Computed values

compound  space group  case  method  remark  result  expt.
(100) AmOCl surface  No. 129  film thickness 5.9 Å  PBEsol+U  -  maximum spin magnetic moment on a single atom 5.371 Bohr magnetons  -
WTi2VO8  Cmmm  (100) surface, 9.8 Å film  HSE06  not the ground state  maximum spin magnetic moment on a single atom 2.064 Bohr magnetons  -
TiMnO4  I-4m2  (100) surface, 7.4 Å film  r2SCAN  -  maximum spin magnetic moment on a single atom 2.817 Bohr magnetons  -
HfZr₂SnSe₈  No. 164  vanadium-for-hafnium substitution, substitution level 1/4  HSE06+D3(BJ)  -  maximum spin magnetic moment on a single atom 1.209 Bohr magnetons  -
CoO₈Cl₂  No. 148  nanosheet, 1L  r2SCAN  -  maximum spin magnetic moment on a single atom 2.710 Bohr magnetons  -
(001) MgV₄S₈ surface  No. 216  film thickness 14.6 Å  r2SCAN  -  maximum spin magnetic moment on a single atom 1.669 Bohr magnetons  -
MnPdO₄  No. 14  -  BEEF-vdW  -  maximum spin magnetic moment on a single atom 2.534 Bohr magnetons  -
(110) K₂CuO₂ surface  No. 139  film thickness 10.9 Å  HSE06  -  maximum spin magnetic moment on a single atom 0.497 Bohr magnetons  -
triclinic CuWO4  P-1  -  BEEF-vdW  not the ground state  maximum spin magnetic moment on a single atom 0.618 Bohr magnetons  ordered moment 0.67 μB (for Cu)
LiLa₂FeO₆  No. 148  -  vdW-DF-C09  not the ground state  maximum spin magnetic moment on a single atom 2.324 Bohr magnetons  -
(100) V₂AgO₆ surface  No. 2  film thickness 6.9 Å  HSE06  doubtful  maximum spin magnetic moment on a single atom 0.531 Bohr magnetons  -
Rh2O3(II)-type Fe₂O₃  No. 60  phosphorus-for-oxygen substitution (site 1 of 2), substitution level 1/24  HSE06  -  maximum spin magnetic moment on a single atom 4.247 Bohr magnetons  -
FeIn2Se4  I-42m  -  HSE06  -  maximum spin magnetic moment on a single atom 3.488 Bohr magnetons  -
(112̄0) SrVZnF₆ surface  No. 149  film thickness 10.8 Å  r2SCAN+rVV10  -  maximum spin magnetic moment on a single atom 2.424 Bohr magnetons  -
NiTi2O5  Cmcm  (001) surface, 9.8 Å film  EV93  -  maximum spin magnetic moment on a single atom 1.591 Bohr magnetons  -
Sr₂SnO₄  No. 138  molybdenum-for-tin substitution, substitution level 1/4  r2SCAN+rVV10  doubtful: differences from other cells or methods may come from unequal k-meshes, smearings or other settings  maximum spin magnetic moment on a single atom 1.195 Bohr magnetons  -
ScGe2TaO8  I-4m2  neutral Ge vacancy (site 1 of 2), 24-atom cell  PBEsol  doubtful: differences from other cells or methods may come from unequal k-meshes, smearings or other settings  maximum spin magnetic moment on a single atom 0.751 Bohr magnetons  -
hexagonal Gd₂O₃  -  -  PBEsol+SOC  -  maximum spin magnetic moment on a single atom 6.736 Bohr magnetons; highest atom-resolved orbital moment mL in absolute value 0.016 Bohr magnetons  -
Tl₂MnBr₆  No. 225  -  GAM  -  maximum spin magnetic moment on a single atom 3.367 Bohr magnetons  -
UPd2S4  C2/c  -  PBEsol+SOC  doubtful: the moment doesn't fit the electron count, so bands are partly filled on this k-mesh  maximum spin magnetic moment on a single atom 1.482 Bohr magnetons; highest atom-resolved orbital moment mL in absolute value 2.346 Bohr magnetons  -
cotunnite HfO2  Pnma  Mn substituting for Hf, 1 in 8  HSE06  doubtful: differences from other cells or methods may come from unequal k-meshes, smearings or other settings  maximum spin magnetic moment on a single atom 2.805 Bohr magnetons  -
Zn₂HfO₄  No. 74  neutral vacant zinc site (4-fold site), cell size N_atoms = 28  r2SCAN  -  maximum spin magnetic moment on a single atom 0.496 Bohr magnetons  -
(100) SrNi₂ZnF₈ surface  No. 65  film thickness 10.2 Å  r2SCAN+rVV10  -  maximum spin magnetic moment on a single atom 1.758 Bohr magnetons  -
CaLa2O4  Fd-3m  N substituting for O, 1 in 32  HSE06  doubtful: differences from other cells or methods may come from unequal k-meshes, smearings or other settings  maximum spin magnetic moment on a single atom 0.551 Bohr magnetons  -